PET-OMat-S (machine-learned potential) gives Ga2PtRu in P4/mmm (remark: without LO-TO splitting) a highest zone-center phonon of 234 cm⁻¹. PET-OMat-S (machine-learned potential) predicts that Sr2GaNbN4 in P4mm (remark: without LO-TO splitting) has a highest zone-center phonon of 789 cm⁻¹. PET-OMat-S (machine-learned potential) gives Mg5HgSe2Te4 in P3m1 (remark: without LO-TO splitting) a highest zone-center phonon of 298 cm⁻¹. DFT (PBE) gives a sheet of Bi2Se3 (remark: without LO-TO splitting) a highest zone-center phonon of 179 cm⁻¹. In experiments on unstrained BaTiO3 (P4mm), the highest zone-centre phonon is 515 cm⁻¹ (single crystal, Raman). rigid-ion Morse (force field) predicts that tetragonal barium metatitanate in P4mm ((100)-plane biaxial strain: +2.4%) (remark: doubtful; without LO-TO splitting) has a highest zone-center phonon of 647 cm⁻¹. DFT (PBEsol) gives an ultrathin sheet of cadmium diiodide (+0.75% in-plane biaxial strain) (remark: without LO-TO splitting) a highest zone-center phonon of 144 cm⁻¹. DFT (PBE) gives Al2GaAsSb2 in P3m1 (remark: without LO-TO splitting) a highest zone-center phonon of 340 cm⁻¹. r2SCAN meta-GGA predicts that ZnCdTe2 in P-4m2 (+2.4% biaxial strain in the (001) plane) (remark: without LO-TO splitting) has a highest zone-center phonon of 161 cm⁻¹.